Calculations on hexagonal boron nitride (-1.2% biaxial strain parallel to (0001)) with GFN1-xTB (tight binding) yield a cell volume per atom of 9.1 Å³ per atom. In experiments on unstrained BN (P63/mmc), the volume is 9.04 Å³/atom (diffraction).
With optB88-vdW, we obtain for hexagonal In$_3$Ni$_2$CuMg$_3$ (No. 189) a cell volume per atom of 17.4 Å³ per atom.
Calculations on orthorhombic Zn$_2$ZrSc (No. 38) with LDA yield a cell volume per atom of 17.7 Å³ per atom.
With SevenNet-l3i5 (machine-learned potential), we obtain for tetragonal Ru$_3$WSi$_2$ (No. 123) a cell volume per atom of 13.6 Å³ per atom.
With SCAN+rVV10, we obtain for rhombohedral ordered Mg$_{0.5}$Hg$_{0.5}$O (No. 166) (+1% uniaxial deformation along [1-100]) a cell volume per atom of 13.2 Å³ per atom.
With PBEsol, we obtain for RbHCl2 (I4/mcm) a cell volume per atom of 25.6 Å³ per atom.
With HSEsol, we obtain for tetragonal dimanganese boride (Mn$_2$B) (No. 140) (+2% biaxial strain parallel to (100)) a cell volume per atom of 8.4 Å³ per atom. In the lab, unstrained Mn2B (I4/mcm) shows a volume of 9.29 Å³/atom (diffraction).
Calculations on orthorhombic LaAg$_2$Ca (No. 71) with HSE06 yield a cell volume per atom of 27.0 Å³ per atom.
With SCAN+rVV10, we obtain for tetragonal MgCsRbBrCl$_3$ (No. 107) (+2% biaxial strain parallel to (001)) a cell volume per atom of 31.2 Å³ per atom.
Calculations on monoclinic AlGaIn2Te4 (C2, No. 5) with HSE06 yield a cell volume per atom of 34.4 Å³ per atom.
Calculations on BiSbV2O8 (P2) with LDA yield a cell volume per atom of 14.0 Å³ per atom.
Calculations on monoclinic ZnCd$_5$SeS$_3$Te$_2$ (No. 8) (-3% biaxial strain parallel to (010)) with r2SCAN+D4 yield a cell volume per atom of 26.9 Å³ per atom.
Calculations on monoclinic iodyl fluoride (IO$_2$F) (No. 9) (+1% biaxial strain parallel to (010)) with rVV10 yield a cell volume per atom of 16.1 Å³ per atom.
Calculations on tetragonal InFrO$_2$ (No. 122) (-1% uniaxial deformation along [100]) with PET-MAD-S 1.6 (machine-learned potential) yield a cell volume per atom of 21.9 Å³ per atom.
Calculations on tetragonal ordered Ga$_{0.25}$Al$_{0.75}$N (No. 115) (+2% biaxial strain parallel to (100)) with r2SCAN yield a cell volume per atom of 11.0 Å³ per atom.
With r2SCAN+rVV10, we obtain for monoclinic InTlNa$_2$I$_4$ (No. 10) a cell volume per atom of 37.1 Å³ per atom.
With r2SCAN+D3(BJ)-ATM, we obtain for rhombohedral Zn$_4$BeTe$_5$ (No. 160) a cell volume per atom of 27.0 Å³ per atom.
With LDA, we obtain for NbAu (Pmma) a cell volume per atom of 16.7 Å³ per atom.
With PET-MAD-S 1.6 (machine-learned potential), we obtain for BeCdSeTe (Pmm2) (+1% biaxial strain in the (100) plane) a cell volume per atom of 25.7 Å³ per atom.
With PBEsol, we obtain for cubic Sn$_3$C$_5$ (No. 215) a cell volume per atom of 12.8 Å³ per atom.
Calculations on tetragonal magnesium orthogermanate (Mg$_2$GeO$_4$) (No. 122) with rigid-ion Morse (force field) yield a cell volume per atom of 12.4 Å³ per atom. Experimentally, Mg2GeO4 (Fd-3m) has a volume of 10.01 Å³/atom (diffraction).
With rVV10, we obtain for orthorhombic YTeBr (No. 59) (+1% biaxial strain parallel to (001)) a cell volume per atom of 35.6 Å³ per atom.
With optPBE-vdW, we obtain for ReSn4 (I4/mmm) a cell volume per atom of 26.0 Å³ per atom.
Calculations on BaCa2PBi (P4mm) with r2SCAN yield a cell volume per atom of 38.8 Å³ per atom.